First-principles data

Ca2SbBr (P-6m2), (11-20) surface, 7.9 Å film
functional: AM05
electron affinity (EA): 2.09 eV

InGaTe2 (I4/mcm, #140)
functional: GGA-PBEsol
atomic volume: 28.5 Å3/atom

Mg2CdZn3O6 (Pmmm, #47)
functional: GGA-PBEsol
atomic volume: 10.3 Å3/atom

HgZn2Se3 (Imm2), (100) surface, 6.1 Å film
functional: GGA-PBEsol
electron affinity (EA): 4.14 eV

NbMoN2 (P3m1, #156), Se_N center (site 2 of 4), doped with 25% selenium
functional: GGA-PBE
unit-cell parameter a: 2.977 Å
c: 12.50 Å
average distance from the dopant site to its 6 nearest neighbors: 2.666 Å
volumetric strain based on volume per atom: 14.82 %

W4Mo (C2/m, #12)
functional: optB88-vdW
remark: doubtful: it includes the strain energy of another functional's geometry
E_form: 0.00 eV atom⁻¹

Zr4S4TeSe3, sheet
functional: PW91
electron affinity (EA): 5.28 eV

Pd2Au3Ag (C2/m, #12), (100) face, t_film = 11.6 Å
functional: EAM (force field)
specific surface energy: 1.10 J/m²

Sc3AlN4 (R-3m, #166), (11-20) face, t_film = 7.7 Å
functional: HSE
electron affinity (EA): 2.58 eV

LiInNb2N4 (F222, #22)
functional: GGA-PBE
atomic volume: 11.0 Å3/atom

zinc-blende InP (F-43m)
functional: GFN1-xTB (tight binding)
polycrystalline shear modulus in the Voigt-Reuss-Hill approximation: 25.26 GPa
Young's modulus E in the Hill approximation: 67.42 GPa
elastic stiffness constant C11: 90.65 GPa
elastic stiffness constant C12: 56.72 GPa
elastic stiffness constant C44: 32.97 GPa
Hill-averaged Poisson ratio: 0.335
experiment: shear modulus = 34.3 GPa (isotropic average of measured elastic constants), Young's modulus = 89 GPa, C11 = 102.2 GPa (zinc-blende, single crystal, 298 K, average of three measurements, ultrasound velocity), C12 = 56.1 GPa, C44 = 46 GPa, Poisson's ratio = 0.37 (zincblende, single crystal, 300 K, stress and strain within (111) plane, derived from measured elastic constants, ultrasound velocity)

Ti5Te4 (I4/m, #87), neutral Ti_i center, cell size N_atoms = 27
functional: GGA-PBE
density of electronic states g(E) within roughly 0.4 eV on either side of the Fermi level: 0.900 states/eV per atom

WMo3S7Se (P3m1, #156), Re_Mo center (site 3 of 3), doped with 11.1% rhenium
functional: rev-vdW-DF2
computed largest gap near E_F: 0.250 eV
computed electronic gap between occupied and empty levels: 0.000 eV

B2NP (R3m, #160), neutral Va_P center, cell size N_atoms = 52
functional: mBJ
maximum site-projected spin moment: 0.406 Bohr magnetons

CuCrS2 (R3m, #160)
functional: GGA-PBEsol
net spin moment: 0.75 μB per atom

antifluorite Li2Te (Fm-3m, #225), (111) face, t_film = 11.2 Å
functional: GGA-PBEsol
average nearest-neighbour interatomic distance: 2.751 Å
separation of the film's two opposite outermost atomic planes: 8.849 Å
shortest interatomic distance: 2.713 Å